Simulation summary

Formula & Space group & System & Method & Remark & Result & measured \\
\hline
cubic MoO₂ & Pa3̄ & - & DFT (r2SCAN) & - & lattice parameter a 5.006 angstrom; ρ 6.776 g cm⁻³; mean nearest-neighbour (NN) spacing 2.046 angstrom; shortest Mo–neighbor distance in the first coordination shell 2.046 angstrom; longest Mo bond length in the first coordination shell 2.046 angstrom & MoO2 (distorted rutile, P21/c): density 6.47 g/cm³ \\
triclinic Se₂S & P1 & -1.2% (001) biaxial strain & HSE06+D3 & - & lattice parameter a 5.775 angstrom; length of lattice vector b 5.814 angstrom; lattice parameter c 5.941 angstrom; ρ 3.274 g cm⁻³; mean nearest-neighbour (NN) spacing 2.207 angstrom; shortest S–neighbor distance in the first coordination shell 2.181 angstrom & - \\
orthorhombic GeSi₂O₆ & C222 & +1.6% (001) biaxial strain & DFT (r2SCAN) & - & lattice parameter a 5.201 angstrom; length of lattice vector b 9.170 angstrom; lattice parameter c 5.544 angstrom; ρ 2.824 g cm⁻³; mean nearest-neighbour (NN) spacing 1.627 angstrom; shortest Si–neighbor distance in the first coordination shell 1.612 angstrom & - \\
orthorhombic HfZrLiCuSn₄ & Pmm2 & - & DFT (r2SCAN) & - & lattice parameter a 4.144 angstrom; length of lattice vector b 4.161 angstrom; lattice parameter c 9.349 angstrom; ρ 8.396 g cm⁻³; mean nearest-neighbour (NN) spacing 2.805 angstrom & - \\
rhombohedral GaAl₃N₄ & R3m & - & DFT (r2SCAN) & - & lattice parameter a 3.113 angstrom; lattice parameter c 30.51 angstrom; ρ 4.023 g cm⁻³; mean nearest-neighbour (NN) spacing 1.894 angstrom & - \\
orthorhombic SO₂ & Aea2 & - & r2SCAN+D3(BJ) & - & lattice parameter a 5.851 angstrom; lattice parameter c 5.989 angstrom; ρ 2.101 g cm⁻³; mean nearest-neighbour (NN) spacing 1.438 angstrom & a = 6.07, b = 5.94, c = 6.14 Å (143 K, diffraction, on the paper's own axes); SO2 (phase not stated): density 1.928 g/cm³ (82 K) \\
tetragonal Cs₂InF₅ & P4/mmm & +0.75% (001) biaxial strain & hybrid DFT (HSE06) & - & lattice parameter a 6.816 angstrom; lattice parameter c 4.254 angstrom; ρ 3.997 g cm⁻³; mean nearest-neighbour (NN) spacing 2.362 angstrom; shortest Cs–neighbor distance in the first coordination shell 3.233 angstrom; longest Cs bond length in the first coordination shell 3.408 angstrom & - \\
CdSnO3 & Pnma & - & DFT (r2SCAN) & - & lattice parameter a 5.616 angstrom; length of lattice vector b 7.921 angstrom; lattice parameter c 5.491 angstrom; ρ 7.591 g cm⁻³; mean nearest-neighbour (NN) spacing 2.106 angstrom & a = 7.8 Å (distorted perovskite, pseudocubic cell, on the paper's own axes), density 7.615 g/cm³ (perovskite type, X-ray cell volume) \\
n-butane (C₄H₁₀) & - & -2.4% (001) biaxial strain & HSE06+D3 & doubtful: two programs disagree under rVV10 & lattice parameter a 5.494 angstrom; length of lattice vector b 4.994 angstrom; lattice parameter c 7.858 angstrom & C4H10 (P21/c): a = 5.708, b = 5.174, c = 7.87 Å (65 K, neutron powder diffraction, on the paper's own axes) \\
monoclinic Fe₃Se₄ & C2/m & -2% [100] uniaxial strain & DFT (PBEsol) & - & lattice parameter a 11.55 angstrom; length of lattice vector b 3.467 angstrom; lattice parameter c 5.906 angstrom; ρ 7.640 g cm⁻³; mean nearest-neighbour (NN) spacing 2.336 angstrom; shortest Fe–neighbor distance in the first coordination shell 2.308 angstrom & Fe3Se4 (C2/m): b = 3.54 Å (diffraction, on the paper's own axes); unstrained Fe3Se4 (monoclinic, pseudo NiAs type, C2/m): density 6.52 g/cm³ (powder, 293 K, X-ray density from cell, neutron diffraction) \\
BaSrCrNbO6 & F-43m & no spin & DFT (r2SCAN) & - & lattice parameter a 7.921 angstrom; ρ 6.225 g cm⁻³; mean nearest-neighbour (NN) spacing 2.130 angstrom & - \\
LaPtAu2 & C2/c & +0.8% uniaxial strain along [100] & DFT (r2SCAN) & - & lattice parameter a 5.386 angstrom; length of lattice vector b 13.74 angstrom; lattice parameter c 5.337 angstrom; ρ 13.93 g cm⁻³; mean nearest-neighbour (NN) spacing 2.817 angstrom; shortest Pt–neighbor distance in the first coordination shell 2.744 angstrom & - \\
tetragonal ScNbMnFe & P4₂/mmc & +4.5% (001) biaxial strain & DFT (PBEsol) & - & lattice parameter a 4.507 angstrom; lattice parameter c 5.902 angstrom; ρ 6.889 g cm⁻³; mean nearest-neighbour (NN) spacing 2.693 angstrom; shortest Mn–neighbor distance in the first coordination shell 2.693 angstrom; longest Mn bond length in the first coordination shell 2.693 angstrom & - \\
ZnMn2CrO6 & R3 & - & DFT (r2SCAN) & - & lattice parameter a 4.989 angstrom; lattice parameter c 13.56 angstrom; ρ 5.511 g cm⁻³; mean nearest-neighbour (NN) spacing 1.937 angstrom; shortest Mn–neighbor distance in the first coordination shell 1.921 angstrom; longest Mn bond length in the first coordination shell 2.028 angstrom & - \\
tetragonal Ba₃Ni₄Ge₁₆ & I4/mmm & - & DFT (PBE) & - & lattice parameter a 6.369 angstrom; lattice parameter c 23.03 angstrom & - \\
orthorhombic Ti₃Ta₂NbGe₄ & Amm2 & -1% (001) biaxial strain & DFT (r2SCAN) & - & lattice parameter a 3.462 angstrom; length of lattice vector b 9.490 angstrom; lattice parameter c 9.722 angstrom; ρ 9.243 g cm⁻³; mean nearest-neighbour (NN) spacing 2.566 angstrom; shortest Nb–neighbor distance in the first coordination shell 2.622 angstrom & - \\
trigonal Ag₂CuIn & P3m1 & pressurized to 4 GPa & DFT (r2SCAN) & - & lattice parameter a 2.939 angstrom; lattice parameter c 8.976 angstrom; ρ 9.750 g cm⁻³; mean nearest-neighbour (NN) spacing 2.734 angstrom; shortest In–neighbor distance in the first coordination shell 2.744 angstrom; longest In bond length in the first coordination shell 2.983 angstrom & - \\
orthorhombic Mn₃Co₂PtNi₂ & Fmm2 & -1.2% (001) biaxial strain & DFT (PBEsol) & doubtful & lattice parameter a 6.965 angstrom; length of lattice vector b 7.037 angstrom; lattice parameter c 7.382 angstrom; ρ 10.93 g cm⁻³; mean nearest-neighbour (NN) spacing 2.454 angstrom; shortest Pt–neighbor distance in the first coordination shell 2.476 angstrom & - \\
C4H8I4Sn & P-421c & at 4.5 GPa & r2SCAN+D3(BJ) & - & lattice parameter a 8.705 angstrom; lattice parameter c 6.828 angstrom; ρ 4.381 g cm⁻³; mean nearest-neighbour (NN) spacing 1.390 angstrom; shortest H–neighbor distance in the first coordination shell 1.083 angstrom; longest H bond length in the first coordination shell 1.083 angstrom & C4H8I4Sn (P-421c) at ambient pressure: a = 9.402, c = 7.405 Å (298 K, diffraction) \\
trigonal Pd₂AsTe₃ & P3̄m1 & - & DFT (PBEsol) & - & lattice parameter a 7.971 angstrom; lattice parameter c 4.892 angstrom; ρ 8.272 g cm⁻³; mean nearest-neighbour (NN) spacing 2.627 angstrom & - \\
monoclinic Sn₃SiS₄Se₄ & P2/m & -0.75% (100) biaxial strain & HSE06+D3 & - & lattice parameter a 6.356 angstrom; length of lattice vector b 3.621 angstrom; lattice parameter c 12.47 angstrom; ρ 4.795 g cm⁻³; mean nearest-neighbour (NN) spacing 2.499 angstrom; shortest S–neighbor distance in the first coordination shell 2.297 angstrom & - \\
Hf2Zr2CN3 & P3m1 & -1.5% biaxial strain in the (0001) plane & DFT (r2SCAN) & - & lattice parameter a 3.135 angstrom; lattice parameter c 11.04 angstrom; ρ 10.48 g cm⁻³; mean nearest-neighbour (NN) spacing 2.254 angstrom; shortest Zr–neighbor distance in the first coordination shell 2.260 angstrom; longest Zr bond length in the first coordination shell 2.330 angstrom & - \\
monoclinic RbKCo₄Te₄ & C2/m & ferromagnetic order & DFT (PBEsol) & - & lattice parameter a 15.00 angstrom; length of lattice vector b 3.997 angstrom; lattice parameter c 7.997 angstrom; ρ 6.254 g cm⁻³; mean nearest-neighbour (NN) spacing 2.683 angstrom; β (conventional cell) 105.4 deg & - \\
tetragonal VW₄Ge₃ & I4/mcm & -1.5% (001) biaxial strain & DFT (r2SCAN) & - & lattice parameter a 9.678 angstrom; lattice parameter c 4.951 angstrom; ρ 14.38 g cm⁻³; mean nearest-neighbour (NN) spacing 2.531 angstrom; shortest V–neighbor distance in the first coordination shell 2.475 angstrom; longest V bond length in the first coordination shell 2.550 angstrom & - \\